{"compound": "trigonal Ga2Al4AsP5", "space_group": "P3m1, no. 156", "method": "r²SCAN", "crystal density [g/cm^3]": 3.176, "mean NN distance [angstrom]": 2.371, "cell length a [angstrom]": 3.889, "cell length c [angstrom]": 19.05, "P-site bond length averaged over the 4 nearest neighbours [angstrom]": 2.373}
{"compound": "monoclinic Mg3Sn2Se2Te3", "space_group": "C2/m, no. 12", "method": "MACE-MPA-0 (machine-learned potential)", "bulk elastic modulus [GPa]": 39}
{"compound": "tetragonal PbGeAs2", "space_group": "I-42d, no. 122", "system": "P = 1 GPa", "method": "r²SCAN", "cell length a [angstrom]": 6.998, "cell length c [angstrom]": 8.438, "crystal density [g/cm^3]": 6.906, "mean NN distance [angstrom]": 2.566, "minimum first-shell coordination distance d_min of Ge [angstrom]": 2.419, "maximum first-shell bond length around germanium [angstrom]": 2.419}
{"compound": "monoclinic Ba4RhP", "space_group": "C2/m, no. 12", "system": "-0.8% equibiaxial strain in (001)", "method": "r²SCAN", "volume per atom [Å^3/atom]": 47.8}
{"compound": "monoclinic CHN5O3", "space_group": "Cc, no. 9", "system": "under uniaxial strain of -1.6% in the [001] direction", "method": "HSE06+D3", "cell length a [angstrom]": 8.022, "lattice parameter b [angstrom]": 9.238, "cell length c [angstrom]": 6.213, "crystal density [g/cm^3]": 1.921, "mean NN distance [angstrom]": 1.221, "minimum first-shell coordination distance d_min of O [angstrom]": 1.014, "experiment": "CHN5O3 (Cc): a = 7.995, b = 9.14, c = 6.227 Å (single crystal, 173 K, single-crystal X-ray diffraction, on the paper's own axes)"}
{"compound": "cubic Ca3HgO", "space_group": "Pm-3m, no. 221", "method": "HSE", "N(E) within ~0.2 eV of E_F [states/eV per atom]": 0.423}
{"compound": "monoclinic Ti3SnO8", "space_group": "P2, no. 3", "system": "under uniaxial strain of +1.5% in the [100] direction", "method": "rigid-ion Morse (force field)", "energy relative to the unstrained structure [meV atom⁻¹]": 1.922, "stress along the uniaxial loading direction (positive for tension) [GPa]": 3.826}
{"compound": "monoclinic SrVI4", "space_group": "P2/m, no. 10", "method": "PET-OMat-S+D3(BJ) (machine-learned potential)", "bulk elastic modulus [GPa]": 16}
{"compound": "tetragonal ZrHf4Co", "space_group": "P4/mmm, no. 123", "system": "at the lattice parameters of ZrTi4Co", "method": "LDA (VWN)", "N(E) within ~0.2 eV of E_F [states/eV per atom]": 0.895}
{"compound": "GdCu2Ge2", "space_group": "I4/mmm", "method": "r²SCAN", "remark": "doubtful: it includes the strain energy of another functional's geometry", "heat of formation [eV atom⁻¹]": -0.54}
{"compound": "InBiV2O8", "space_group": "I-4", "method": "GAM", "heat of formation [eV atom⁻¹]": -1.69}
{"compound": "triclinic KRbSe2O8F2", "space_group": "P1, no. 1", "method": "r²SCAN", "volume per atom [Å^3/atom]": 16.4}
{"compound": "rhombohedral Cd7HgS7Se", "space_group": "R3m, no. 160", "method": "GGA-PBEsol", "heat of formation [eV atom⁻¹]": -0.56}
{"compound": "rhombohedral Cr3Zn3O8", "space_group": "R-3m, no. 166", "system": "spin-parallel state", "method": "DFT-LDA", "largest local magnetic moment (spin contribution) [μB]": 2.139}
{"compound": "hexagonal Ag3Sn", "space_group": "P63/mmc, no. 194", "method": "r2SCAN-L", "heat of formation [eV atom⁻¹]": 0.03, "experiment": "Ag3Sn (Pmmn): formation enthalpy = -16.8 kJ/mol (298 K)"}
{"compound": "hexagonal CuCN", "space_group": "P6mm, no. 183", "method": "r2SCAN+D3(BJ)", "remark": "doubtful: it relaxed to a cell whose proportions differ from the given one's by over 8%", "m_h* (harmonic average over directions) [m₀]": 2.053, "median photon energy of the optical transitions [eV]": 4.135}